{"formula": "WC-type ruthenium monoboride", "xc": "r2SCAN", "volumetric mass density [g/cc]": 9.20, "E_hull (compound itself excluded from the hull) [meV/atom]": -57, "DOS at EF [per eV per atom]": 0.26}
{"formula": "TlBH4", "sg": "F-43m", "xc": "r2SCAN+rVV10", "magnetic moment per atom [μ_B/atom]": 0.0}
{"formula": "hexagonal Sc2Zr12Ni10Cu41", "sg": "P-6", "xc": "r2SCAN", "smallest principal plasma frequency [eV]": 1.07, "largest principal value of the plasma frequency tensor [eV]": 1.51, "a-axis plasma frequency [eV]": 1.07, "ωp (E ∥ b) [eV]": 1.07, "plasma energy along the c direction [eV]": 1.51, "Fermi velocity (RMS average) [10⁵ m/s]": 1.24}
{"formula": "cubic ThScIn6", "sg": "Fm-3m", "xc": "r2SCAN+rVV10", "calculated band gap [eV]": 0.0}
{"formula": "orthorhombic lithium thioindate (LiInS2)", "sg": "Pna2_1", "xc": "r2SCAN", "formation energy per atom [eV/atom]": -1.1}
{"formula": "orthorhombic NaCuCO3", "sg": "Pnma", "xc": "HSE06", "calculated smallest direct gap [eV]": 3.18}
{"formula": "monoclinic TlVOF4", "sg": "P2_1/c", "xc": "r2SCAN+rVV10", "volumetric mass density [g/cc]": 5.60, "E_hull (compound itself excluded from the hull) [meV/atom]": -68, "cohesive energy [eV/atom]": 4.69}
{"formula": "monoclinic Rb2SiTe4", "sg": "C2/m", "xc": "r2SCAN+rVV10", "volumetric mass density [g/cc]": 4.20, "cohesive energy [eV/atom]": 3.05}
{"formula": "KSrAu2Sb2", "sg": "P-3m1", "xc": "PBEsol", "lowest principal resistivity ρ_min at room temperature (phonon scattering only) [uOhm cm]": 13.62, "maximum-to-minimum directional resistivity ratio": 1383.26, "resistivity due to phonon scattering at 77 K, calculated with Ziman's formula [uOhm cm]": 4.24, "relative temperature coefficient of the electron-phonon resistivity, d(ln ρ)/dT, at room temperature [% per K]": 0.35, "Drude scattering time τ at room temperature [fs]": 19.0, "plasma frequency (PBEsol) [eV]": 3.55}
{"formula": "cubic LiIn", "sg": "Pm-3m", "xc": "PBEsol", "average volume per atom [Å3/atom]": 19, "observed": "LiIn (Fd-3m): volume 19.53 Å³/atom (diffraction)"}
{"formula": "orthorhombic RbHgCl2", "sg": "Cmmm", "xc": "HSE06", "calculated smallest direct gap [eV]": 3.08}
{"formula": "orthorhombic Mg2In", "sg": "Pnma", "xc": "r2SCAN", "lowest zone-centre optical mode frequency [1/cm]": 41, "highest Γ-point phonon frequency without LO–TO splitting [1/cm]": 243}
{"formula": "orthorhombic copper antimony disulfide (CuSbS2)", "sg": "Pnma", "xc": "r2SCAN", "calculated band gap [eV]": 0.8, "observed": "band gap 1.5 eV"}
{"formula": "hexagonal NaCuZn3Te4", "sg": "P6_3mc", "xc": "r2SCAN", "smallest direct gap of the r2SCAN band structure underlying the model [eV]": 1.50}
{"formula": "cubic RaBaSn2O6", "sg": "Fm-3m", "xc": "r2SCAN", "r2SCAN high-frequency relative permittivity": 4.50}
{"formula": "orthorhombic Sr2Mg3Ga5", "sg": "C222", "xc": "r2SCAN", "average volume per atom [Å3/atom]": 23}
{"formula": "orthorhombic Ba3Ge4", "sg": "Immm", "xc": "r2SCAN", "formation energy per atom [eV/atom]": -0.6}
{"formula": "trigonal Li2BeSbH", "sg": "P3m1", "xc": "HSE06", "calculated band gap [eV]": 0.4}
{"formula": "trigonal Li6PtSi2", "sg": "P3m1", "xc": "PBEsol", "formation energy per atom [eV/atom]": -0.4}
{"formula": "hexagonal Sb2Te", "sg": "P-3m1", "xc": "r2SCAN", "average volume per atom [Å3/atom]": 33}
{"formula": "monoclinic LiAsTe2", "sg": "C2/c", "xc": "r2SCAN+rVV10", "lowest zone-centre optical mode frequency [1/cm]": -73, "frequency of the highest optical mode at the Γ point (LO–TO splitting included) [1/cm]": 245}
{"formula": "cubic CoScTe", "sg": "F-43m", "xc": "r2SCAN+rVV10, averaged at 300 K", "direction-averaged hole mass [m₀]": 0.56}
{"formula": "triclinic CsSnS3", "sg": "P-1", "xc": "r2SCAN+rVV10", "volumetric mass density [g/cc]": 3.82, "E_hull (compound itself excluded from the hull) [meV/atom]": -13, "cohesive energy [eV/atom]": 3.57, "observed": "density 3.78 g/cm³ (triclinic, single crystal, X-ray density)"}
{"formula": "cubic SrIn3", "sg": "Pm-3m", "case": "wavelength: 532, thickness: 10", "xc": "PBEsol", "chroma": 4, "α_sol (flat surface) [%]": 18, "visible light transmittance of a film 10 nm thick [%]": 28, "width of the spectral range with hyperbolic behavior [eV]": 0.00, "reflectance difference between polarizations at 532 nm [points]": 0}